First-principles data

- GeVCSn in R3m, at 2 GPa: rev-vdW-DF2 lattice parameter a 3.110 Å, lattice parameter c 24.88 Å, density 6.078 g/cm3, ⟨d_NN⟩ 2.176 Å, minimum first-shell coordination distance d_min of Sn 2.344 Å, longest center-to-vertex distance in the Sn coordination polyhedron 2.344 Å
- BiSb₃Se₂Te₄, nanosheet, uniaxial strain of +1% parallel to the shortest primitive vector, no Poisson relaxation: DFT (PBEsol) strain energy 0.620 meV/atom, uniaxial stress (tension positive) 0.662 N/m
- CTiO₄ in F4̄3m: DFT (PBE) heat of formation -1.95 eV atom⁻¹
- LiInI₄ in R3̄m: PBE+D3(BJ) V/N 32.2 A^3/atom; vs expt.: LiInI4 (P21/c): volume 40.04 Å³/atom (diffraction)
- Pt₂Al₃ in P3̄m1, -1.6% isotropic strain within the (0001) plane: DFT (PBEsol) (remark: without LO-TO splitting) top zone-centre optical mode 355 cm^-1
- IrAg₂NiAl₄ in Pmm2: DFT (PBEsol) calculated electronic band gap 0.00 eV
- SnSrTi2O6 in Amm2: SevenNet-l3i5 (machine-learned potential) (remark: without LO-TO splitting) top zone-centre optical mode 662 cm^-1
- LaScTa₂S₈ in Cm: MACE-MPA-0 (machine-learned potential) heat of formation -1.22 eV atom⁻¹
- Ti₃PtSi₄ in Pm, +1.6% isotropic strain within the (001) plane: DFT-LDA calculated electronic band gap 0.00 eV
- FeCo₂ in P3̄m1: DFT (PBEsol) lattice parameter a 2.466 Å, lattice parameter c 6.072 Å, density 9.023 g/cm3, ⟨d_NN⟩ 2.444 Å
- ordered Ba₀.₅Sr₀.₅TiO₃ in P4mm: GW (G0W0@PBE) calculated E_g (direct) 3.704 eV; vs expt.: Ba0.5Sr0.5TiO3 (alloy, Pm-3m): smallest direct gap 3.96 eV (film, optical transmittance)
- KGdIr₂Se₆ in P4/mmm: PET-OMat-S (machine-learned potential) B_0 79 GPa
- MoReS₂Te₂ in P3m1, +0.5% isotropic strain within the (0001) plane: PBE+D3(BJ) lattice parameter a 3.299 Å, lattice parameter c 25.84 Å, density 8.202 g/cm3, ⟨d_NN⟩ 2.533 Å, minimum first-shell coordination distance d_min of Mo 2.434 Å, longest center-to-vertex distance in the Mo coordination polyhedron 2.691 Å
- TaNbN in P4/nmm: r2SCAN+rVV10 DOS within ~0.2 eV of E_F 0.546 states/eV per atom
- Hf₅CN₄ in C2/m, -1.5% [010] uniaxial strain: DFT (PBE) lattice parameter a 10.75 Å, b lattice parameter 3.175 Å, lattice parameter c 7.935 Å, density 13.56 g/cm3, ⟨d_NN⟩ 2.252 Å, minimum first-shell coordination distance d_min of Hf 2.247 Å
- Ni₄Si₂P in Pnma: DFT (PBE) net magnetization 0.00 Bohr magnetons per atom